{"compound": "ZrAgZn₂", "space_group": "Fm3̄m", "method": "optB88-vdW", "remark": "without LO-TO splitting", "highest optical phonon frequency at Γ [1/cm]": 215}
{"compound": "Cu₂GeS₂Te", "space_group": "Imm2", "method": "GGA-PBEsol", "remark": "without LO-TO splitting", "highest optical phonon frequency at Γ [1/cm]": 362}
{"compound": "zinc-blende indium antimonide", "system": "+2% axial strain in the [110] direction", "method": "PET-OMAD-S+D3(BJ) (machine-learned potential)", "remark": "without LO-TO splitting", "highest optical phonon frequency at Γ [1/cm]": 183, "experimental value": "unstrained InSb (F-43m): highest zone-centre phonon 179.5 cm⁻¹ (300 K, THz-TDS and far-FTIR reflectivity)"}
{"compound": "Ru₂NiAl₃", "space_group": "P4/mmm", "method": "LDA", "remark": "without LO-TO splitting", "highest optical phonon frequency at Γ [1/cm]": 374}
{"compound": "AlBNP", "space_group": "Pmc2₁", "method": "r²SCAN", "remark": "without LO-TO splitting", "highest optical phonon frequency at Γ [1/cm]": 883}
{"compound": "Mg₃RhGa₂", "space_group": "Immm", "system": "-1% axial strain in the [100] direction", "method": "HSE", "remark": "doubtful: it relaxed to a cell whose proportions differ from the given one's by over 8%; without LO-TO splitting", "highest optical phonon frequency at Γ [1/cm]": 293}
{"compound": "Nb₃Rh", "space_group": "Pm3̄n", "system": "biaxially strained by -0.75% in the (001) plane", "method": "PET-MAD-S 1.6 (machine-learned potential)", "remark": "without LO-TO splitting", "highest optical phonon frequency at Γ [1/cm]": 295}
{"compound": "WPd4", "space_group": "I4/mmm", "method": "MACE-MPA-0 (machine-learned potential)", "remark": "without LO-TO splitting", "highest optical phonon frequency at Γ [1/cm]": 201}
{"compound": "α-tin", "method": "LDA", "remark": "without LO-TO splitting", "highest optical phonon frequency at Γ [1/cm]": 193, "experimental value": "Sn (diamond cubic (alpha-Sn), Fd-3m): highest zone-centre phonon 198 cm⁻¹ (film, 300 K, Raman spectroscopy)"}
{"compound": "Ni₂Ga₂Ge", "space_group": "P3̄m1", "method": "SevenNet-0 (machine-learned potential)", "remark": "without LO-TO splitting", "highest optical phonon frequency at Γ [1/cm]": 223}
{"compound": "Y₂TeH₄", "space_group": "R3̄m", "method": "vdW-DF-cx", "remark": "without LO-TO splitting", "highest optical phonon frequency at Γ [1/cm]": 1165}
{"compound": "Li₃Ga", "space_group": "Fm3̄m", "system": "biaxially strained by -2.4% in the (110) plane", "method": "HSE", "remark": "without LO-TO splitting", "highest optical phonon frequency at Γ [1/cm]": 417}
{"compound": "Ba2GaAl", "space_group": "R3m", "system": "+4.5% biaxial strain in the (0001) plane, other dimensions held", "method": "r²SCAN", "remark": "without LO-TO splitting", "highest optical phonon frequency at Γ [1/cm]": 251}
{"compound": "NiB", "space_group": "Cmcm", "method": "HISS", "remark": "without LO-TO splitting", "highest optical phonon frequency at Γ [1/cm]": 818}
{"compound": "Sb₃Se₂", "space_group": "R3̄m", "system": "biaxially strained by -1.2% in the (0001) plane", "method": "GGA-PBEsol", "remark": "without LO-TO splitting", "highest optical phonon frequency at Γ [1/cm]": 177}
{"compound": "Ba5SSe4", "space_group": "Immm", "system": "+2.4% uniaxial strain along [010]", "method": "r²SCAN", "remark": "without LO-TO splitting", "highest optical phonon frequency at Γ [1/cm]": 197}